{"formula": "rhombohedral SrAg2PbBr6", "sg": "R-3", "xc": "r²SCAN+rVV10", "mean Bader charge on silver atoms [e]": 0.51, "mean Bader charge on strontium atoms [e]": 1.59, "mean Bader charge on lead atoms [e]": 1.22, "mean Bader charge on bromine atoms [e]": -0.64}
{"formula": "tetragonal Ba2SbO4", "sg": "I4/mmm", "xc": "r2SCAN", "450 nm reflectance [%]": 10, "550 nm reflectance [%]": 7, "633 nm reflectance [%]": 6, "650 nm reflectance [%]": 7}
{"formula": "hexagonal Y6RuSn2", "sg": "P-62m", "case": "119Sn Mössbauer spectroscopy", "xc": "r2SCAN", "Sn Mössbauer shift δ (w.r.t. CaSnO3 or SnO2) [mm/s]": 1.76, "Sn quadrupole splitting [mm/s]": -0.06, "main component V_zz of the EFG tensor at Sn [×10²¹ V/m²]": 0.76, "asymmetry parameter η of the Sn EFG tensor": 0.00}
{"formula": "triclinic Ca2MnV2O8·2H2O", "sg": "P-1", "xc": "r²SCAN+U", "hydrogen 1s occupation number per atom": 0.4, "centre of gravity of the occupied H 1s states with respect to the top of the valence band [eV]": -8.50}
{"formula": "hexagonal EuCo2Al9", "sg": "P6/mmm", "xc": "r2SCAN", "perceptual lightness L*": 81, "CIE a*": -2, "CIELAB yellow-blue coordinate b*": 3, "chroma C*": 3}
{"formula": "RbSb2O4(PO4)", "sg": "C2/c", "xc": "r2SCAN", "phosphorus 3p occupation number per atom": 1.1, "centre of gravity of the occupied P 3p states with respect to the top of the valence band [eV]": -5.52, "oxygen 2p occupation number per atom": 5.1, "centre of gravity of the occupied O 2p states with respect to the top of the valence band [eV]": -2.48}
{"formula": "triclinic C2H9NO6P2", "sg": "P-1", "xc": "r²SCAN+rVV10", "second-order elastic constant C45 [GPa]": -2.1, "second-order elastic constant C46 [GPa]": -2.4, "second-order elastic constant C56 [GPa]": 0.7}
{"formula": "orthorhombic Y6InAl5", "sg": "Immm", "xc": "r2SCAN", "ε″ (interband, 3 eV)": 15, "ε″ (interband, 5 eV)": 4.1}
{"formula": "hexagonal Te2Se", "sg": "P6_3mc", "xc": "r²SCAN shifted to the HSE06 gap + spin-orbit coupling", "long-wavelength refractive index": 5.57, "high-frequency dielectric constant ε_∞": 31.0, "refractive index n (λ = 589 nm)": 5.96, "long-wavelength birefringence": 0.567, "double refraction for 589 nm light": 1.159, "lowest photon energy with direct absorption coefficient α_dir ≥ 1 μm⁻¹ [eV]": 0.66}
{"formula": "Y4PtSe3", "sg": "I4/mmm", "xc": "r2SCAN", "average Bader volume of Y [Å3]": 15.8, "average Bader volume of Pt [Å3]": 36.7, "average Bader volume of Se [Å3]": 31.6}
{"formula": "stannite-type Cu2FeSnSe4", "xc": "r2SCAN", "shear modulus μ [GPa]": 24.5, "modulus of elasticity in tension [GPa]": 65.2, "Poisson ratio (ν)": 0.33, "ρ [g/cc]": 5.58, "bulk modulus under hydrostatic loading [GPa]": 64.0, "universal anisotropy index (5G_V/G_R + K_V/K_R − 6)": 0.95, "expt.": "density = 5.63 g/cm³ (tetragonal, calculated from X-ray cell)"}
{"formula": "tetragonal NiRhPd", "sg": "I4mm", "xc": "r2SCAN", "hyperbolic spectral bandwidth Δ(ħω) [eV]": 0.00, "⟨ε_2^inter⟩ (800–2500 nm)": 65}
{"formula": "monoclinic Cs2LiTiF6", "sg": "C2/m", "xc": "r²SCAN+U", "formation energy per atom [eV per atom]": -3.36}
{"formula": "ScCrF6", "sg": "Fm-3m", "xc": "r²SCAN+U", "Pugh's ratio B/G": 2.15, "longitudinal wave velocity [km/s]": 7.80, "transverse sound velocity [km/s]": 4.18, "average elastic wave velocity v_m [km/s]": 4.66, "θ_Debye [K]": 563, "minimal lattice thermal conductivity (k_min) [W m-1 K-1]": 1.5}
{"formula": "trigonal MnAt2", "sg": "P-3m1", "xc": "r²SCAN+rVV10 shifted to the HSE06 gap", "lowest photon energy with direct absorption coefficient α_dir ≥ 1 μm⁻¹ [eV]": 3.25, "theoretical absorption edge offset above E_g [eV]": 0.31, "lowest photon energy with direct absorption coefficient α_dir ≥ 10 μm⁻¹ [eV]": 3.60, "direct absorption coefficient at 589 nm [per μm]": 0.00, "ideal PCE at 0.5 μm absorber thickness (direct transitions only) [%]": 2.3}
{"formula": "cubic perovskite SrSiO3", "xc": "r2SCAN", "shear modulus μ [GPa]": 164, "modulus of elasticity in tension [GPa]": 397, "Poisson ratio (ν)": 0.21, "ρ [g/cc]": 5.55, "bulk modulus under hydrostatic loading [GPa]": 229, "universal anisotropy index (5G_V/G_R + K_V/K_R − 6)": 1.1, "expt.": "bulk modulus = 211 GPa (diamond-anvil cell P-V data); SrSiO3 (monoclinic, C2/c): density = 3.65 g/cm³"}
{"formula": "monoclinic U3Pt4Ga2", "sg": "C2/m", "xc": "r2SCAN", "cell volume per atom [Å³ per atom]": 19.4}
{"formula": "tetragonal La2MgGe2", "sg": "P4/mbm", "xc": "r2SCAN", "formation energy per atom [eV per atom]": -0.85}
{"formula": "tetragonal CaNiAl3", "sg": "I4mm", "xc": "r2SCAN", "Ca 3d PDOS at E_F (states/eV/Ca atom)": 0.39, "Ni 3d PDOS at E_F (states/eV/Ni atom)": 0.45, "Al 3p PDOS at E_F (states/eV/Al atom)": 0.38}
{"formula": "monoclinic Cs2SrAs2O7", "sg": "C2/c", "xc": "r²SCAN + spin-orbit coupling", "spin-orbit-induced spin splitting in the valence band [meV]": 0.00, "α (VB spin splitting) [eV Å]": 0.00, "conduction-band spin splitting [meV]": 0.00, "spin-splitting parameter α of the conduction band [eV Å]": 0.00}
{"formula": "monoclinic Na2GaRhO4", "sg": "P2/m", "xc": "r²SCAN + spin-orbit coupling", "spin-orbit-induced spin splitting in the valence band [meV]": 0.00, "α (VB spin splitting) [eV Å]": 0.00, "conduction-band spin splitting [meV]": 0.00, "spin-splitting parameter α of the conduction band [eV Å]": 0.00}
{"formula": "Ba2La2CoW2O12", "sg": "R-3m", "xc": "r²SCAN+U", "average Bader volume of Ba [Å3]": 21.8, "average Bader volume of La [Å3]": 17.9, "average Bader volume of Co [Å3]": 8.4, "average Bader volume of W [Å3]": 8.4, "average Bader volume of O [Å3]": 12.5}
{"formula": "tetragonal NdFe4Al8", "sg": "I4/mmm", "xc": "r2SCAN", "net magnetisation without the 4f contribution [μB per formula unit]": 7.38, "magnetization μ₀M without 4f moments [T]": 0.44, "P(E_F) in % without 4f magnetic moments": -40}
{"formula": "rhombohedral SrCrCmZrO6", "sg": "R3m", "xc": "r²SCAN+U", "theoretical energy gap [eV]": 2.67}